- NaLi2H3 in P-3m1, -1% uniaxial strain along [11-20]: DFT (PBEsol) (remark: without LO-TO splitting) ω_max(Γ) 1007 cm⁻¹
- cubic Ga3AlN4 in #215, -0.8% (001) biaxial strain: GFN1-xTB (tight binding) (remark: without LO-TO splitting) ω_max(Γ) 481 cm⁻¹
- B2 MgAg, (001) biaxial strain, ε∥ = +3%, ε⊥ = 0: PET-OMAD-S (machine-learned potential) (remark: without LO-TO splitting) ω_max(Γ) 187 cm⁻¹
- cubic VFe2Al in #225, +2% (110) biaxial strain: r2SCAN meta-GGA (remark: without LO-TO splitting) ω_max(Γ) 392 cm⁻¹
- cubic Ge in #206: DFT (PBEsol) (remark: without LO-TO splitting) ω_max(Γ) 251 cm⁻¹; vs measured: Ge (diamond cubic, Fd-3m): highest zone-centre phonon 300.5 cm⁻¹ (300 K, micro-Raman spectroscopy)
- orthorhombic Ga3SbN4 in #38: GFN1-xTB (tight binding) (remark: doubtful: it relaxed to a cell whose proportions differ from the given one's by over 8%; without LO-TO splitting) ω_max(Γ) 590 cm⁻¹
- monoclinic In4PAs2Sb in #8: PET-OMat-S (machine-learned potential) (remark: without LO-TO splitting) ω_max(Γ) 283 cm⁻¹
- rhombohedral Al2O3 in #160, -2.4% uniaxial deformation along [0001]: DFT (PBEsol) (remark: without LO-TO splitting) ω_max(Γ) 839 cm⁻¹; vs measured: unstrained Al2O3 (corundum, R-3c): highest zone-centre phonon 751 cm⁻¹ (ceramic, Raman backscattering)
- monoclinic MoCrC2Se2 in #10: PET-OMat-S (machine-learned potential) (remark: without LO-TO splitting) ω_max(Γ) 709 cm⁻¹
- tetragonal Mg2HfSnO6 in #87: MACE-MPA-0 (machine-learned potential) (remark: without LO-TO splitting) ω_max(Γ) 883 cm⁻¹
- orthorhombic SnO in #31, -2% (010) biaxial strain: rVV10 (remark: without LO-TO splitting) ω_max(Γ) 455 cm⁻¹
- cubic TiRuAgAl in #216: PET-OMAD-S (machine-learned potential) (remark: without LO-TO splitting) ω_max(Γ) 285 cm⁻¹
- tetragonal NiSi2 in #123: PET-OMat-S (machine-learned potential) (remark: without LO-TO splitting) ω_max(Γ) 479 cm⁻¹
- cubic CdBeV4O8 in #216: SevenNet-l3i5 (machine-learned potential) (remark: without LO-TO splitting) ω_max(Γ) 669 cm⁻¹
- orthorhombic TaNbP2 in #44: r2SCAN meta-GGA (remark: without LO-TO splitting) ω_max(Γ) 400 cm⁻¹
- tetragonal InLiO in #123, (110) biaxial strain, ε∥ = +4.5%, ε⊥ = 0: PET-OMAD-S (machine-learned potential) (remark: without LO-TO splitting) ω_max(Γ) 348 cm⁻¹
- Fe4Co3Pt in P4/mmm: PET-OMat-S (machine-learned potential) (remark: without LO-TO splitting) ω_max(Γ) 281 cm⁻¹
- PbZrO3 in P4mm, +1.5% biaxial strain in the (001) plane: MACE-MPA-0 (machine-learned potential) (remark: without LO-TO splitting) ω_max(Γ) 539 cm⁻¹
- orthorhombic AgCuS in #63: DFT (PBE) (remark: without LO-TO splitting) ω_max(Γ) 304 cm⁻¹
- orthorhombic Ga2AlSb3 in #44: DFT (PBE) (remark: without LO-TO splitting) ω_max(Γ) 306 cm⁻¹
- zincblende GaAs in #216: DFT (PBE) (remark: without LO-TO splitting) ω_max(Γ) 252 cm⁻¹; vs measured: highest zone-centre phonon 269.1 cm⁻¹ (polycrystal, 295 K, micro-Raman)
- orthorhombic HfTiN2 in #59: DFT (PBE) (remark: without LO-TO splitting) ω_max(Γ) 659 cm⁻¹
- tetragonal WNi in #123, -1.2% (001) biaxial strain: DFT (PBEsol) (remark: without LO-TO splitting) ω_max(Γ) 236 cm⁻¹
- hexagonal TaS2 in #194, in the TaSe2 lattice: PBE+D3(BJ) (remark: without LO-TO splitting) ω_max(Γ) 381 cm⁻¹; vs measured: unstrained TaS2 (2H, P63/mmc): highest zone-centre phonon 404 cm⁻¹ (single crystal, 300 K, Raman spectroscopy)
- hexagonal SnZnTe2 in #187: rVV10 (remark: without LO-TO splitting) ω_max(Γ) 205 cm⁻¹
- tetragonal MnFePd3Ni3 in #99: MACE-MPA-0 (machine-learned potential) (remark: without LO-TO splitting) ω_max(Γ) 236 cm⁻¹
- LaLiGa3 in I-4m2: PET-MAD-S 1.6 (machine-learned potential) (remark: without LO-TO splitting) ω_max(Γ) 357 cm⁻¹
- MgGa2P2 in R-3m, on the lattice of MgGa2As2: WC (remark: without LO-TO splitting) ω_max(Γ) 283 cm⁻¹
- ZrSnSe4, sheet, +1.5% biaxial strain in its plane: DFT (PBE) (remark: without LO-TO splitting) ω_max(Γ) 221 cm⁻¹
- Ga3PAs2 in Imm2, on the lattice of Ga3PSb2: DFT (PBE) (remark: without LO-TO splitting) ω_max(Γ) 272 cm⁻¹
- tetragonal AgInTe2 in #115, P = 1 GPa: PET-MAD-S 1.6 (machine-learned potential) (remark: without LO-TO splitting) ω_max(Γ) 177 cm⁻¹; vs measured: AgInTe2 (I-42d) at ambient pressure: highest zone-centre phonon 168 cm⁻¹ (far-infrared reflectivity)
- In4GaBi5 in I-4m2: DFT (PBE) (remark: without LO-TO splitting) ω_max(Γ) 162 cm⁻¹